PBEsol predicts that orthorhombic Ga₄PAs₂Sb [Pmm2, No. 25] has a transverse acoustic velocity v_T in polycrystalline form of 2.837 km/s and a θ_D from elastic constants of 328.0 K.
PBE gives low cristobalite (SiO₂) a mean atomic volume of 15.3 Å3/atom. Experimentally, it has a volume of 14.11 Å³/atom (10 K, diffraction).
PBEsol predicts that orthorhombic RuWCN [Pmm2, No. 25] (at the lattice parameters of TaWCN) has a computed energy band gap of 0.00 eV.
PBE gives ZrTe2 [P-3m1] a density of states N(E) averaged over approximately E_F ± 0.2 eV of 0.339 states/eV per atom.
r2SCAN+rVV10 predicts that rhombohedral BaAl₂B₂O₇ [R32, No. 155] (remark: doubtful) has a harmonic mean of the directional hole effective masses of 4.539 m₀.
PBE gives orthorhombic SrCaH₄ [Pmn2₁, No. 31] (remark: doubtful) a harmonic mean of the directional hole effective masses of 2.683 m₀.
PBEsol predicts that monoclinic GeSiO₄ [P2₁, No. 4] has a computed energy band gap of 4.14 eV.
PBEsol predicts that rhombohedral Sn₂SeTe [R3̄m, No. 166] (pressurized to 6 GPa) has a lattice constant a of 4.205 angstrom, a c-axis length of 20.36 angstrom, a crystal density of 7.094 g/cm^3, a mean nearest-neighbour distance of 2.928 angstrom, a shortest center-to-vertex distance in the Te coordination polyhedron of 3.035 angstrom and a longest center-to-vertex distance in the Te coordination polyhedron of 3.035 angstrom.